With r²SCAN, we obtain for VMo6Cr (Cmmm, no. 65) an elastic Debye temperature of 479.2 K.
Calculations on CaCoF5 (Immm, no. 71) with SevenNet-0 (machine-learned potential) yield an elastic Debye temperature of 381.0 K.
With GGA-PBEsol, we obtain for Ni an elastic Debye temperature of 521.4 K. Experiment gives Ni (Fm-3m) a Debye temperature of 450 K (face-centered cubic, calorimetric, low-temperature specific heat).
Calculations on Ni3In2Bi (P6/mmm, no. 191) (P6/mmm-ordered, unlike-pair fraction 33%) with MACE-MPA-0 (machine-learned potential) yield an elastic Debye temperature of 242.0 K.
With GGA-PBEsol, we obtain for PtPdAuGa (P4mm, no. 99) an elastic Debye temperature of 239.9 K.
Calculations on Nb4Cu3Rh (Pmmm, no. 47) with GGA-PBEsol yield an elastic Debye temperature of 351.3 K.
With HSE06, we obtain for LaAlO3 (P21/m, no. 11) an elastic Debye temperature of 485.0 K.
With AM05, we obtain for Ba2HfOS3 (Immm, no. 71) an elastic Debye temperature of 292.7 K.
With GGA-PBEsol, we obtain for TiPt3Cu2 (Cmmm, no. 65) an elastic Debye temperature of 345.5 K.
Calculations on Sr2AsBr (R-3m) with GGA-PBEsol yield an elastic Debye temperature of 217.4 K.
With r²SCAN, we obtain for ordered Cd0.5Hg0.5Te (P4/mmm, no. 123) an elastic Debye temperature of 177.7 K.
Calculations on RuAg7 (I4/mmm, no. 139) with MACE-MPA-0 (machine-learned potential) yield an elastic Debye temperature of 240.4 K.
With GGA-PBEsol, we obtain for D022 TaAl3 an elastic Debye temperature of 520.4 K.
With GGA-PBEsol, we obtain for Y4CuO7 (C2/m, no. 12) an elastic Debye temperature of 446.8 K.
With r²SCAN, we obtain for K2PbI4 (Imma) an elastic Debye temperature of 128.6 K.
With GGA-PBEsol, we obtain for CuFeBr2I2 (P1, no. 1) an elastic Debye temperature of 122.1 K.
Calculations on Li7Nb12N24 (P-1, no. 2) (with the lattice vectors of Li7Nb12O24) with r²SCAN yield an elastic Debye temperature of 428.3 K.
With r²SCAN, we obtain for Ti5Ni6Al (Immm, no. 71) (with the lattice vectors of Ti5Ru6Al) an elastic Debye temperature of 353.8 K.
With GGA-PBEsol, we obtain for V8CrMn (C2/m) an elastic Debye temperature of 372.0 K.
Calculations on Zr3Bi2As (Cmcm, no. 63) (with the lattice vectors of Zr3Bi2Sb) with GGA-PBEsol yield an elastic Debye temperature of 284.5 K.
Calculations on La4AsP2Se (P2/m, no. 10) with HSE06 yield an elastic Debye temperature of 310.9 K.
With MACE-MPA-0 (machine-learned potential), we obtain for PtCoAl (P63/mmc) an elastic Debye temperature of 354.9 K.
With GGA-PBEsol, we obtain for SrSnSe2 (P4/mmm) an elastic Debye temperature of 242.0 K.
With HSE06, we obtain for Pd2CuGa (P4/mmm) an elastic Debye temperature of 333.7 K.